Simulation summary

Formula  Space group  Case  Theory  Remark  Result  expt.
ZnGeCSe  R3m  Cl substituting for Se, 1 in 7  GGA-PBE  -  cell parameter a 3.510 Å; unit-cell edge length c 19.14 Å; average distance from the impurity site to the 4 nearest atoms 2.522 Å; change in average atomic volume 0.446 %  -
orthorhombic SrPbCuO3  No. 44  -  GGA-PBEsol  -  cell parameter a 3.512 Å; length of lattice vector b 3.933 Å; unit-cell edge length c 12.64 Å; density 7.731 g/cc; average nearest-neighbor distance 2.130 Å; closest atom–atom distance 1.920 Å  -
HfZrSi2S2  P4mm  Ti substituting for Zr, 1 in 4  GGA-PBEsol  -  cell parameter a 3.498 Å; unit-cell edge length c 7.918 Å; average distance from the impurity site to the 9 nearest atoms 2.664 Å; change in average atomic volume -1.442 %  -
LaMn2Ge2  I4/mmm  -  GGA-PBE  -  cell parameter a 4.054 Å; unit-cell edge length c 11.14 Å; density 7.149 g/cc; average nearest-neighbor distance 2.598 Å; closest atom–atom distance 2.448 Å  a = 4.196, c = 10.981 Å (ThCr2Si2-type tetragonal, 300 K, powder XRD)
thenardite (Na2SO4)  -  -  r2SCAN meta-GGA  -  cell parameter a 5.856 Å; length of lattice vector b 9.732 Å; unit-cell edge length c 12.27 Å  a = 5.86 Å (oF56, on the paper's own axes)
Ge3Si  P-4m2  In substituting for Si, 1 in 16  GGA-PBEsol  -  cell parameter a 3.974 Å; unit-cell edge length c 5.624 Å; average distance from the impurity site to the 4 nearest atoms 2.561 Å; change in average atomic volume 0.937 %  -
orthorhombic InGaAlP3  No. 20  -  GGA-PBEsol  -  cell parameter a 5.584 Å; length of lattice vector b 16.84 Å; unit-cell edge length c 5.586 Å; density 3.851 g/cc; average nearest-neighbor distance 2.397 Å; closest atom–atom distance 2.370 Å  -
PtPdGeSi  P21/m  Bi substituting for Ge, 1 in 8  GGA-PBEsol  -  cell parameter a 5.649 Å; length of lattice vector b 3.642 Å; unit-cell edge length c 6.156 Å; average distance from the impurity site to the 8 nearest atoms 2.835 Å; change in average atomic volume 2.789 %  -
monoclinic TaNbC  No. 10  -  GGA-PBE  -  cell parameter a 4.976 Å; length of lattice vector b 3.130 Å; unit-cell edge length c 10.84 Å  -
trigonal SiC  No. 156  gallium replacing silicon (Ga_Si) (site 2 of 5), 1 in 20  GGA-PBEsol  -  cell parameter a 3.085 Å; unit-cell edge length c 12.68 Å; average distance from the impurity site to the 4 nearest atoms 1.990 Å; change in average atomic volume 0.906 %  -
rhombohedral WSiC2  No. 160  aluminum replacing silicon (Al_Si), 1 in 7  r2SCAN meta-GGA  -  cell parameter a 3.135 Å; unit-cell edge length c 16.57 Å; average distance from the impurity site to the 4 nearest atoms 2.032 Å; change in average atomic volume 1.193 %  -
rhombohedral In2SeS  No. 160  bromine replacing sulfur (Br_S) (site 2 of 2), 1 in 8  PBE+D3(BJ)  -  cell parameter a 3.988 Å; unit-cell edge length c 49.14 Å; average distance from the impurity site to the 3 nearest atoms 2.875 Å; change in average atomic volume 1.713 %  -
trigonal Sn2SiGe3  No. 156  indium replacing tin (In_Sn) (site 2 of 2), 1 in 8  GGA-PBE  -  cell parameter a 4.229 Å; unit-cell edge length c 10.50 Å; average distance from the impurity site to the 4 nearest atoms 2.675 Å; change in average atomic volume -0.222 %  -
trigonal MoN  No. 156  oxygen replacing nitrogen (O_N), 1 in 18  GGA-PBE  -  cell parameter a 2.874 Å; unit-cell edge length c 2.880 Å; average distance from the impurity site to the 6 nearest atoms 2.288 Å; change in average atomic volume 1.055 %  -
triclinic RbAuI2Br  No. 2  -  GGA-PBEsol  doubtful  cell parameter a 7.597 Å; unit-cell edge length c 8.281 Å; mean I NN distance 2.649 Å; mean Br NN distance 2.469 Å  -
orthorhombic CoNi4Si10  No. 71  copper replacing nickel (Cu_Ni) (site 1 of 2), 12.5% Cu  GGA-PBE  -  cell parameter a 3.844 Å; length of lattice vector b 5.448 Å; unit-cell edge length c 19.21 Å; average distance from the impurity site to the 8 nearest atoms 2.404 Å; change in average atomic volume 1.256 %  -
orthorhombic Cs2SiAs2  No. 72  tin replacing arsenic (Sn_As), 25% Sn  GGA-PBEsol  -  cell parameter a 7.643 Å; length of lattice vector b 14.73 Å; unit-cell edge length c 6.594 Å; average distance from the impurity site to the 2 nearest atoms 2.634 Å; change in average atomic volume 6.116 %  -
orthorhombic SnWO5  No. 51  hydrogen replacing oxygen (H_O) (site 1 of 5), 5% H  rev-vdW-DF2  -  cell parameter a 3.893 Å; length of lattice vector b 3.662 Å; unit-cell edge length c 14.92 Å; average distance from the impurity site to the 2 nearest atoms 2.041 Å; change in average atomic volume 2.362 %  -
rhombohedral InAlPAs  No. 160  sulfur replacing phosphorus (S_P) (next to 1 Al and 3 In), 1 in 8  GGA-PBEsol  -  cell parameter a 4.090 Å; unit-cell edge length c 40.07 Å; average distance from the impurity site to the 4 nearest atoms 2.561 Å; change in average atomic volume 0.409 %  -
rocksalt PbS  -  tellurium replacing sulfur (Te_S), 1 in 16  GGA-PBE  -  cell parameter a 6.048 Å; average distance from the impurity site to the 6 nearest atoms 3.143 Å; change in average atomic volume 1.988 %  -
orthorhombic C  No. 69  -  rVV10  -  cell parameter a 2.471 Å; length of lattice vector b 4.278 Å  a = 2.456, b = 4.254, c = 6.696 Å (diffraction, on the paper's own axes)
monoclinic Co4Pt2Ni  No. 12  -  GGA-PBEsol  -  cell parameter a 8.509 Å; length of lattice vector b 2.610 Å; unit-cell edge length c 7.542 Å; density 13.61 g/cc; average nearest-neighbor distance 2.458 Å; lattice parameter β (conventional cell) 94.11 deg  -
rhombohedral AgBiO2  No. 166  -  GGA-PBEsol  -  cell parameter a 3.646 Å; unit-cell edge length c 18.91 Å; density 7.983 g/cc; average nearest-neighbor distance 2.122 Å; Bi–neighbour distance averaged over the 6 closest atoms 2.383 Å  -
trigonal GeBi4Te7  No. 164  -  rev-vdW-DF2  -  cell parameter a 4.389 Å; unit-cell edge length c 23.99 Å  a = 4.36 Å (GeSb4Te7 type, trigonal)
tetragonal Mg2SnSiN4  No. 82  -  GGA-PBE  -  cell parameter a 4.741 Å; unit-cell edge length c 8.887 Å; density 4.179 g/cc; average nearest-neighbor distance 1.898 Å; closest atom–atom distance 1.775 Å  -
orthorhombic Ti4Si3Ge  No. 69  arsenic replacing silicon (As_Si) (next to 2 Ge, 2 Si and 8 Ti), 8.33% As  r2SCAN meta-GGA  -  cell parameter a 7.264 Å; length of lattice vector b 7.462 Å; unit-cell edge length c 8.898 Å; average distance from the impurity site to the 12 nearest atoms 2.850 Å; change in average atomic volume 1.881 %  -
orthorhombic Ge7Si  No. 38  -  GGA-PBEsol  -  cell parameter a 4.002 Å; length of lattice vector b 7.994 Å; unit-cell edge length c 11.28 Å  -
PdAuSn8  C222  -  GGA-PBE  -  cell parameter a 6.594 Å; length of lattice vector b 11.73 Å; unit-cell edge length c 6.633 Å; density 8.110 g/cc; average nearest-neighbor distance 2.844 Å; closest atom–atom distance 2.831 Å  -
Ge15Si  Pm  -  GGA-PBEsol  -  cell parameter a 6.919 Å; length of lattice vector b 4.009 Å; unit-cell edge length c 13.12 Å  -
monoclinic PbSbS2Br  No. 12  phosphorus replacing sulfur (P_S) (4-fold site), 1 in 12  r2SCAN meta-GGA  -  cell parameter a 13.86 Å; length of lattice vector b 4.042 Å; unit-cell edge length c 10.33 Å; average distance from the impurity site to the 4 nearest atoms 2.755 Å; change in average atomic volume -0.490 %  -
Nb6AsP5  Cm  Zr substituting for Nb (site 4 of 6), 1 in 18  GGA-PBE  -  cell parameter a 12.03 Å; length of lattice vector b 3.379 Å; unit-cell edge length c 10.09 Å; average distance from the impurity site to the 6 nearest atoms 2.621 Å; change in average atomic volume 0.852 %  -
MoS2  -  Bi substituting for Mo in a sheet, 1 in 12  GGA-PBE  -  cell parameter a 3.261 Å; geometric thickness (center to center of the outermost atoms) 3.166 Å; average distance from the impurity site to the 6 nearest atoms 2.702 Å; relative change in area per atom 5.038 %  -